Calculated properties

1. perovskite SmScO3: r²SCAN+D3 elastic constant C33 301 GPa, elastic constant C44 90.1 GPa, elastic constant C66 110 GPa
2. Mo in Im-3m: optB88-vdW elastic constant C33 461 GPa, elastic constant C44 97.2 GPa, elastic constant C66 97.2 GPa [experimental value: C44 = 110 GPa (bcc)]
3. chalcopyrite CuAlS2 in I-42d, tetragonal: optB86b-vdW elastic constant C33 116 GPa, elastic constant C44 47.7 GPa, elastic constant C66 47.0 GPa
4. LiSrAlF6 in P-31c, trigonal: r²SCAN+D4 elastic constant C33 106 GPa, elastic constant C44 46.9 GPa, elastic constant C66 33.1 GPa
5. NbFeSb half-Heusler: rev-vdW-DF2 elastic constant C33 320 GPa, elastic constant C44 66.1 GPa, elastic constant C66 66.1 GPa
6. triclinic CuWO4 in P-1, triclinic: DFT (r2SCAN) elastic constant C33 196 GPa, elastic constant C44 78.2 GPa, elastic constant C66 74.6 GPa
7. eitelite Na2Mg(CO3)2: revPBE+D3 elastic constant C33 96.1 GPa, elastic constant C44 22.3 GPa, elastic constant C66 64.1 GPa
8. ZrSiS in P4/nmm, tetragonal: revPBE elastic constant C33 166 GPa, elastic constant C44 81.8 GPa, elastic constant C66 119 GPa
9. Mg2Si in Fm-3m: r²SCAN+D4 elastic constant C33 130 GPa, elastic constant C44 51.5 GPa, elastic constant C66 51.5 GPa [experimental value: C44 = 46.4 GPa (single crystal, 298 K, adiabatic)]
10. K2Zn(CN)4 in Fd-3m, cubic: vdW-DF2 elastic constant C33 26.8 GPa, elastic constant C44 3.1 GPa, elastic constant C66 3.1 GPa
11. ErVO4 in I41/amd: DFT (r2SCAN) elastic constant C33 336 GPa, elastic constant C44 51.3 GPa, elastic constant C66 21.0 GPa [experimental value: C33 = 313 GPa (Brillouin scattering), C44 = 50.1 GPa (Brillouin scattering), C66 = 17.7 GPa (Brillouin scattering)]
12. rock-salt HfN in Fm-3m: SCAN elastic constant C33 642 GPa, elastic constant C44 118 GPa, elastic constant C66 118 GPa [experimental value: C44 = 150 GPa (rock salt)]